Li6HgBi (P-6m2)
functional: r²SCAN+rVV10
E<sub>f</sub>: -0.38 eV/atom

K<sub>2</sub>Na<sub>2</sub>BaSb<sub>2</sub> (No. 166)
functional: r²SCAN+rVV10
V/N: 35.2 Å³ per atom

HfBeB (No. 47)
functional: isotropic Eliashberg theory in PBEsol
superconducting critical temperature T<sub>c</sub> from the isotropic Eliashberg equations: 1.3 K

Pb<sub>3</sub>CdO<sub>4</sub> (No. 176)
functional: HSE06
calculated min. direct gap: 3.43 eV
calculated band gap with SOC: 3.40 eV

Cs<sub>6</sub>CdTe<sub>4</sub> (No. 186)
functional: r²SCAN+rVV10
static dielectric constant κ: 7.3

Pb<sub>3</sub>Sb<sub>2</sub> (No. 166)
functional: linear response in PBEsol
λ: 0.70

Mo2NiAl2B2 (Cmmm)
functional: PBEsol
fully quasi-harmonic average linear thermal expansivity at room temperature using the PBEsol functional: 8.3 ×10⁻⁶ K⁻¹
fraction of the positive contribution to thermal expansion canceled by modes with negative Grüneisen parameters at room temperature (PBEsol): 0.0 %

LiInBr<sub>4</sub> (No. 82)
functional: r²SCAN
high-frequency dielectric constant ε<sub>∞</sub>: 3.18

KNaAl<sub>4</sub>Ge<sub>2</sub> (No. 129)
functional: r²SCAN
mass per unit volume: 3.00 g/cm^3
energy of cohesion: 3.16 eV/atom
density of states at the Fermi level: 0.236 per eV per atom

KGe3TaO9 (P-6c2)
functional: r²SCAN, of the electrons alone, at long wavelengths
refractive index n: 1.734
double refraction: 0.086

PbPd(CN)<sub>4</sub> (No. 13)
functional: derived from perturbation theory for the dielectric response (r²SCAN)
Δn (in-plane): 0.253

rock salt strontium sulfide
functional: r²SCAN
E<sub>f</sub>: -2.46 eV/atom
experiment: formation enthalpy = -452.7 kJ/mol (cubic, 298 K)

NaRuP (No. 129)
functional: phonons alone in PBEsol, at 300 K
electronic mean free path ℓ at room temperature: 16.5 nm

Cu(AsF6)F (Imma)
functional: r²SCAN
mass per unit volume: 3.58 g/cm^3
signed distance to the hull of all other phases (positive above): -15 meV per atom
energy of cohesion: 3.56 eV/atom

Ni<sub>5</sub>GaAs (No. 123)
functional: isotropic Eliashberg theory in PBEsol
superconducting critical temperature T<sub>c</sub> from the isotropic Eliashberg equations: 0.0 K

Sr<sub>3</sub>Pb<sub>5</sub>TeBr<sub>14</sub> (No. 44)
functional: HSE06+D3
signed distance to the hull of all other phases (positive above): 30 meV per atom

LiNiF<sub>2</sub> (No. 141)
functional: r²SCAN+U
maximum local moment m<sub>max</sub>: 0.98 μB
saturation magnetisation μ_0M_s: 0.00 T
energy gain of the FM state over the most stable alternative spin configuration: -10 meV per magnetic atom

BaCu8As4 (I4/m)
functional: r²SCAN
V/N: 16.5 Å³ per atom
experiment: volume = 16.69 Å³/atom (diffraction)

AgBi(CO<sub>3</sub>)<sub>2</sub> (No. 148)
functional: r²SCAN
V/N: 13.1 Å³ per atom

LuAgS2 (I41md)
functional: r²SCAN+rVV10
calculated bandgap energy: 1.30 eV

LuPaO<sub>4</sub> (No. 166)
functional: r²SCAN
V/N: 12.7 Å³ per atom

VCuBe4 (P-3m1)
functional: PBEsol, harmonic
PBEsol frequency of the lowest zone-center optical mode (imaginary given as negative): 156 cm^-1
highest Γ-point phonon frequency without LO-TO splitting (PBEsol): 813 cm^-1
PBEsol frequency of the softest cell-doubling mode (negative values denote imaginary modes): 107 cm^-1
most negative phonon frequency (PBEsol, 0 if no imaginary modes): 0 cm^-1
maximum lattice vibrational frequency at the PBEsol level: 813 cm^-1
average phonon frequency (PBEsol): 409 cm^-1

antimony oxychloride (No. 11)
functional: r²SCAN+D4
signed distance to the hull of all other phases (positive above): 22 meV per atom

InAlTe<sub>2</sub> (No. 31)
functional: HSE06
calculated min. direct gap: 1.77 eV